Calculated properties

Crystal, Space group, Case, Method, Remark, Calculated bandgap [eV], experiment
Li2MgPb, P63/mmc, -, HSEsol, -, 0.00, -
Sb2STe2, C2/m, "(010)-oriented surface, 4.1 Å film", GGA-PBE, "doubtful: the cells may differ in a second way, such as a distortion that only some of them made, so their differences needn't come from the stated change", 1.50, -
ScIn2GaO6, R3, -, PBE0, -, 4.69, -
r-BN, R3m, "sheet, 2 layers", vdW-DF2, -, 4.51, "BN (R3m): optical gap = 6.15 eV (film, 1 layer, 4 K, deep-UV reflectance contrast)"
MoCo, -, "(101) slab, about 8 Å thick ({111} on the underlying cubic axes), with Ni for the outermost Co", GGA-PBEsol, -, 0.00, -
SnS2 (tin disulfide), Fd-3m, "(001)-oriented surface, 7.8 Å film", HSE, -, 1.94, "bulk SnS2 (berndtite, P-3m1): band gap = 2.1 eV"
MoReS4, Pm, "sheet, 2 layers", r2SCAN+D3(BJ), -, 0.00, -
MgZnF4, Cmmm, "(100) surface, 9.7 Å film", HSE06@PBE, -, 6.88, -
WTiS2Se2, Cm, -, DFT-LDA, -, 0.00, -
NaTaO3 (sodium tantalate), R3c, "(11-20)-oriented surface, 5.5 Å film", rev-vdW-DF2, -, 3.90, "bulk NaTaO3 (perovskite, Pnma): band gap = 4.0 eV (approximate)"
TeSe, C2, -, r2SCAN+D3(BJ), -, 0.59, "Se0.5Te0.5 (alloy, P3121): optical gap = 0.75 eV (approximate, nominal composition, optical absorption)"
ZnNi2O4, Fd-3m, -, GGA-PBEsol, -, 0.00, -